When AlRu5Y2Si2 (P4/mbm, tetragonal) is calculated with r2SCAN, the V/N is 15.8 A^3/atom. We ran r2SCAN on FeZrHf2 (Cmcm, orthorhombic) and found that its V/N is 19.7 A^3/atom. When AuAg4Sb (Pm, monoclinic) is calculated with r2SCAN, the V/N is 19.0 A^3/atom. When Ir6CrW (P-6m2, hexagonal) is calculated with r2SCAN, the V/N is 14.1 A^3/atom. When TiLaSi (P4/nmm, tetragonal) is calculated with r2SCAN, the V/N is 23.4 A^3/atom. When PdNi3Hf4 (Pmm2, orthorhombic) is calculated with r2SCAN, the V/N is 16.7 A^3/atom. When InSiSe3 (C2/m, monoclinic) is calculated with r2SCAN+rVV10, the V/N is 25.3 A^3/atom. When Ga2Mn3Ho3Si (P-62m, hexagonal) is calculated with r2SCAN, the V/N is 19.7 A^3/atom. Experimentally, it has a volume of 19.67 Å³/atom (diffraction). When In2ZnLa6 (P-62m, hexagonal) is calculated with r2SCAN, the V/N is 32.5 A^3/atom. We ran r2SCAN on Ga6Zn2Cu (R3, rhombohedral) and found that its V/N is 17.1 A^3/atom. When NiLaSb (P6_3mc, hexagonal) is calculated with r2SCAN, the V/N is 23.8 A^3/atom. We ran r2SCAN on Sn2AgMgBa (I-4m2, tetragonal) and found that its V/N is 28.0 A^3/atom. We ran r2SCAN on Ru2LuBa3O9 (P6_3/mmc, hexagonal) and found that its V/N is 14.3 A^3/atom. When CuMnCaGe2 (I-4m2, tetragonal) is calculated with r2SCAN, the V/N is 18.2 A^3/atom. When YZrCu3 (Cmcm) is calculated with r2SCAN, the V/N is 17.8 A^3/atom. We ran r2SCAN+rVV10 on PuRbGeSe3 (P2_1/m, monoclinic) and found that its V/N is 31.7 A^3/atom. When Cs2RbI3 (P-3m1) is calculated with r2SCAN+rVV10, the V/N is 53.8 A^3/atom. When GaIn2Y (P4/mmm, tetragonal) is calculated with r2SCAN, the V/N is 22.8 A^3/atom. When PtCaO3 (R-3, rhombohedral) is calculated with r2SCAN, the V/N is 12.7 A^3/atom. As measured, PtCaO3 (Cmcm) has a volume of 11.40 Å³/atom (diffraction). We ran r2SCAN+rVV10 on C13H16BF2NO3 (P1, triclinic) and found that its V/N is 9.2 A^3/atom. We ran r2SCAN on Ba3CuAu2 (Pnma) and found that its V/N is 33.5 A^3/atom. We ran r2SCAN on AlNiZr (P-62c, hexagonal) and found that its V/N is 15.8 A^3/atom. When β-tantalum (P-42_1m, tetragonal) is calculated with r2SCAN, the V/N is 18.4 A^3/atom. As measured, Ta (P-421m) has a volume of 18.41 Å³/atom (diffraction). We ran r2SCAN on Ga2AuMgSr (Imm2, orthorhombic) and found that its V/N is 22.1 A^3/atom.